Crystal & Space group & Functional & Shear modulus μ [GPa] & Elastic modulus [GPa] & lab value \\
\hline
NaAsSeS & Cc & r2SCAN+rVV10 & 11 & 27 & - \\
CsAsO3 & P21/c & r2SCAN & 10 & 26 & - \\
Ti5O9 & C2/m & PBEsol & 81 & 211 & - \\
Y2Si2O7 & P41212 & r2SCAN & 71 & 186 & Y2Si2O7 (C2/m): shear modulus 65 GPa; Y2Si2O7 (beta (type C), C2/m): Young's modulus 188 GPa (ceramic, 300 K, nanoindentation) \\